[PBEsol] ordered In0.5Al0.5P0.5As0.5 in P3m1, No. 156: G_Hill = 34.27 GPa, VRH Young's modulus = 88.29 GPa, elastic constant C11 = 119.2 GPa, elastic constant C12 = 49.87 GPa, elastic constant C13 = 36.50 GPa
[SevenNet-0 (machine-learned potential)] TaW2MoC4 in Pmm2, No. 25: G_Hill = 126.7 GPa, VRH Young's modulus = 339.5 GPa, ν_H = 0.340, v_L (polycrystal) = 6.279 km/s, S-wave velocity of the polycrystalline material = 3.094 km/s, θ_D from the mean sound velocity = 467.0 K
[PBEsol] rutile SnO2 in P42/mnm, -1% biaxial strain in the (001) plane: G_Hill = 88.81 GPa, VRH Young's modulus = 232.9 GPa, elastic constant C11 = 244.1 GPa, elastic constant C12 = 181.5 GPa, elastic constant C13 = 155.5 GPa [experiment: unstrained SnO2 (P42/mnm): shear modulus 98 GPa (polycrystal, ultrasonic), Young's modulus 236 GPa (298 K), C11 262 GPa (single crystal, ultrasonic pulse superposition), C12 177 GPa (single crystal, ultrasonic pulse superposition), C13 155.5 GPa (single crystal)]
[MACE-MPA-0 (machine-learned potential)] Ti2CAs in R-3m: G_Hill = 80.53 GPa, VRH Young's modulus = 207.9 GPa, elastic constant C11 = 289.3 GPa, elastic constant C12 = 114.0 GPa, elastic constant C13 = 116.7 GPa, elastic constant C33 = 226.0 GPa
[PET-MAD-S 1.6 (machine-learned potential)] ordered Ta0.5Nb0.5C in P-6m2, No. 187: G_Hill = 108.4 GPa, VRH Young's modulus = 283.5 GPa, ν_H = 0.307, v_L (polycrystal) = 6.422 km/s, S-wave velocity of the polycrystalline material = 3.388 km/s, θ_D from the mean sound velocity = 478.5 K
[PBEsol] CoRuAl2 in P4/mmm, 1 + 1 superlattice: G_Hill = 117.7 GPa, VRH Young's modulus = 295.9 GPa, orientationally averaged unscreened plasma frequency = 5.191 eV, free-carrier plasma energy in the ab plane = 5.371 eV, ω_p ∥ c = 4.811 eV, direction-averaged ρλ = 9.700 10⁻¹⁶ Ω m²
[PBEsol] AgAlS2 in P3m1, No. 156: G_Hill = 35.59 GPa, VRH Young's modulus = 94.08 GPa, elastic constant C11 = 134.9 GPa, elastic constant C12 = 52.38 GPa, elastic constant C13 = 58.53 GPa
[PBEsol] ordered Sc0.5Ga0.5N in R-3m, No. 166: G_Hill = 103.9 GPa, VRH Young's modulus = 269.2 GPa, elastic constant C11 = 426.9 GPa, elastic constant C12 = 138.2 GPa, elastic constant C13 = 103.8 GPa
[PBEsol] PtS in P42/mmc, -0.5% uniaxial strain along [001]: G_Hill = 33.36 GPa, VRH Young's modulus = 93.25 GPa, elastic constant C11 = 214.8 GPa, elastic constant C12 = 66.82 GPa, elastic constant C13 = 141.8 GPa
[vdW-DF-C09] CaSiF6 in Fm-3m, No. 225: G_Hill = 27.64 GPa, VRH Young's modulus = 73.21 GPa, elastic constant C11 = 187.6 GPa, elastic constant C12 = 10.42 GPa, elastic constant C44 = 9.19 GPa
[PET-OMat-S (machine-learned potential)] NbMoN2 in P63/mmc, No. 194: G_Hill = 224.5 GPa, VRH Young's modulus = 549.7 GPa, elastic constant C11 = 572.4 GPa, elastic constant C12 = 197.2 GPa, elastic constant C13 = 175.4 GPa, elastic constant C33 = 767.7 GPa
[PBEsol] K2HgO2 in I4/mmm, No. 139: G_Hill = 15.88 GPa, VRH Young's modulus = 41.05 GPa, elastic constant C11 = 44.82 GPa, elastic constant C12 = 18.54 GPa, elastic constant C13 = 21.97 GPa
[PET-OMAD-S (machine-learned potential)] SrI2 in Fm-3m: G_Hill = 8.06 GPa, VRH Young's modulus = 21.59 GPa, elastic constant C11 = 51.02 GPa, elastic constant C12 = 8.12 GPa, elastic constant C44 = 3.59 GPa, ν_H = 0.340
[PBEsol] Ge-I, P = 4 GPa: G_Hill = 51.93 GPa, VRH Young's modulus = 129.9 GPa, elastic constant C11 = 136.0 GPa, elastic constant C12 = 62.17 GPa, elastic constant C44 = 65.27 GPa [experiment: Ge (Fd-3m) at ambient pressure: shear modulus 56.46 GPa, Young's modulus 132 GPa, C11 129.8 GPa (single crystal, 298 K), C12 47.9 GPa (single crystal, 293 K, ultrasonic), C44 67 GPa (single crystal, 293 K, ultrasonic)]
[PBEsol] ordered K2Te0.5Se0.5 in P4/mmm, No. 123: G_Hill = 7.69 GPa, VRH Young's modulus = 19.83 GPa, Γ-point frequency of the computational cell's topmost phonon branch = 149.0 1/cm, enthalpy of mixing ΔH_mix from the Fm-3m end members K2Te and K2Se = 7.799 meV/atom, ν_H = 0.289, v_L (polycrystal) = 3.230 km/s
[PBEsol] wurtzite GaN: G_Hill = 106.9 GPa, VRH Young's modulus = 270.0 GPa, elastic constant C11 = 345.0 GPa, elastic constant C12 = 129.6 GPa, elastic constant C13 = 93.98 GPa [experiment: shear modulus 118 GPa, Young's modulus 287 GPa (wurtzite), C11 359.4 GPa (wurtzite, single crystal, 303 K, resonant ultrasound spectroscopy with laser-Doppler interferometry), C12 145 GPa (wurtzite), C13 110 GPa (wurtzite, 298 K)]
[PBEsol] ordered Sn0.5Ge0.5O2 in I-4m2, No. 119, -3% biaxial strain parallel to (100): G_Hill = 59.43 GPa, VRH Young's modulus = 161.3 GPa, strain energy E_s = 23.90 meV/atom, mean biaxial stress (tension positive) = -10.83 GPa, ν_H = 0.357
[PBEsol] rock-salt NaF: G_Hill = 31.52 GPa, VRH Young's modulus = 77.81 GPa, elastic constant C11 = 102.9 GPa, elastic constant C12 = 21.79 GPa, elastic constant C44 = 26.61 GPa, Γ-point frequency of the computational cell's topmost phonon branch = 281.4 1/cm [experiment: shear modulus 30.7 GPa, Young's modulus 77 GPa (polycrystal, 298 K), C11 96 GPa (single crystal, 298 K, adiabatic), C12 24.2 GPa (cubic, single crystal, 298 K), C44 28.22 GPa (cubic, single crystal, 300 K)]
[PET-MAD-S 1.6 (machine-learned potential)] ordered TaAs0.5P0.5 in P-6m2, No. 187: G_Hill = 105.1 GPa, VRH Young's modulus = 259.9 GPa, elastic constant C11 = 240.8 GPa, elastic constant C12 = 92.62 GPa, elastic constant C13 = 123.8 GPa, elastic constant C33 = 351.0 GPa
[PBEsol] ScInN2 in R3m, +0.75% uniaxial strain along [11-20]: G_Hill = 46.01 GPa, VRH Young's modulus = 124.4 GPa, strain energy E_s = 0.329 meV/atom, uniaxial stress σ (positive in tension) = 1.044 GPa, ν_H = 0.352
[PBEsol] ordered AgBr0.75Cl0.25 in Pm-3m, No. 221: G_Hill = 9.91 GPa, VRH Young's modulus = 28.00 GPa, Γ-point frequency of the computational cell's topmost phonon branch = 145.5 1/cm, enthalpy of mixing ΔH_mix from the Fm-3m end members AgCl and AgBr = 4.234 meV/atom, ν_H = 0.413, v_L (polycrystal) = 3.175 km/s
[PET-MAD-S 1.6 (machine-learned potential)] HfTiGe2Si2 in F222: G_Hill = 84.47 GPa, VRH Young's modulus = 204.3 GPa, ν_H = 0.209, v_L (polycrystal) = 5.562 km/s, S-wave velocity of the polycrystalline material = 3.373 km/s, θ_D from the mean sound velocity = 440.9 K
[PET-OMAD-S (machine-learned potential)] B2 ScAg: G_Hill = 32.16 GPa, VRH Young's modulus = 85.74 GPa, elastic constant C11 = 107.4 GPa, elastic constant C12 = 74.54 GPa, elastic constant C44 = 50.30 GPa, ν_H = 0.333
[PBEsol] cubic GaSb, P = 2 GPa: G_Hill = 32.68 GPa, VRH Young's modulus = 83.27 GPa, elastic constant C11 = 91.34 GPa, elastic constant C12 = 46.36 GPa, elastic constant C44 = 41.99 GPa [experiment: GaSb (F-43m) at ambient pressure: shear modulus 34.2 GPa (isotropic average of measured elastic constants), Young's modulus 85 GPa (polycrystal, 298 K), C11 88.4 GPa (at 298 K, from ultrasonic wave velocities), C44 44.8 GPa (302 K, ultrasonic pulse-echo); GaSb (cubic, F-43m) at ambient pressure: C12 40.3 GPa]
[PET-OMAD-S (machine-learned potential)] Ca3CdO4 in Pm-3m: G_Hill = 69.31 GPa, VRH Young's modulus = 173.2 GPa, Γ-point frequency of the computational cell's topmost phonon branch = 372.0 1/cm, enthalpy of mixing ΔH_mix from the Fm-3m end members CdO and CaO = -10.35 meV/atom, ν_H = 0.250, v_L (polycrystal) = 6.714 km/s
[PET-OMAD-S (machine-learned potential)] RuRh2Al3 in P-3m1, No. 164: G_Hill = 111.7 GPa, VRH Young's modulus = 281.5 GPa, Γ-point frequency of the computational cell's topmost phonon branch = 325.3 1/cm, enthalpy of mixing ΔH_mix from the Pm-3m end members RuAl and RhAl = -41.23 meV/atom, ν_H = 0.260, v_L (polycrystal) = 6.476 km/s
[PET-OMAD-S (machine-learned potential)] CsBr in Pm-3m, No. 221, at the lattice parameters of CsCl: G_Hill = 15.07 GPa, VRH Young's modulus = 38.50 GPa, elastic constant C11 = 44.65 GPa, elastic constant C12 = 20.84 GPa, elastic constant C44 = 17.65 GPa, ν_H = 0.277 [experiment: CsBr (Pm-3m): C11 34.4 GPa (at 4.2 K, on a single crystal), C12 10.3 GPa (at 4.2 K, on a single crystal); unstrained CsBr (CsCl structure, Pm-3m): Young's modulus 22.39 GPa (polycrystal, 298 K, Voigt-Reuss-Hill average of single-crystal constants, from single-crystal elastic constants), Poisson's ratio 0.259 (300 K, Hill average of single-crystal constants, ultrasonic pulse); unstrained CsBr (cubic, Pm-3m): shear modulus 8.8 GPa (polycrystal, 293 K)]
[PBEsol] BaAlGeH in P3m1, No. 156, +1.6% uniaxial strain parallel to [0001]: G_Hill = 38.67 GPa, VRH Young's modulus = 91.98 GPa, elastic constant C11 = 126.7 GPa, elastic constant C12 = 30.01 GPa, elastic constant C13 = 23.65 GPa
[PET-OMAD-S (machine-learned potential)] Na in P63/mmc: G_Hill = 2.74 GPa, VRH Young's modulus = 7.39 GPa, elastic constant C11 = 11.84 GPa, elastic constant C12 = 8.22 GPa, elastic constant C13 = 4.11 GPa, elastic constant C33 = 15.82 GPa [experiment: Na (Im-3m): shear modulus 2.53 GPa; Na (bcc, Im-3m): Young's modulus 6.8 GPa (298 K)]
[PBEsol] zinc-blende ZnS in F-43m, at 2.5 GPa: G_Hill = 34.68 GPa, VRH Young's modulus = 92.26 GPa, elastic constant C11 = 117.9 GPa, elastic constant C12 = 76.84 GPa, elastic constant C44 = 49.28 GPa [experiment: ZnS (F-43m): Young's modulus 74 GPa (polycrystal, CVD, treated at high temperature and pressure); ZnS (cubic, F-43m) at ambient pressure: C44 46.1 GPa (293 K); ZnS (zincblende, F-43m) at ambient pressure: C11 101 GPa, C12 65.3 GPa (300 K); ZnS (β, F-43m) at ambient pressure: shear modulus 31.2 GPa]
[PET-OMAD-S (machine-learned potential)] YRu2Si2 in Fmmm: G_Hill = 71.14 GPa, VRH Young's modulus = 183.8 GPa, Γ-point frequency of the computational cell's topmost phonon branch = 393.5 1/cm, ν_H = 0.292, v_L (polycrystal) = 5.837 km/s, S-wave velocity of the polycrystalline material = 3.164 km/s
[rev-vdW-DF2] BN in P-6m2: G_Hill = 95.01 GPa, VRH Young's modulus = 231.9 GPa, energy difference ΔE with respect to the zincblende phase = 2.55 meV/atom, ν_H = 0.221 [experiment: BN (F-43m): Poisson's ratio 0.12 (single crystal, dense-aggregate value from single-crystal elastic constants); BN (cubic (c-BN), F-43m): shear modulus 405 GPa; BN (α, P63/mmc): Young's modulus 33.73 GPa (ceramic, 298 K, hot-pressed, perpendicular to pressing direction)]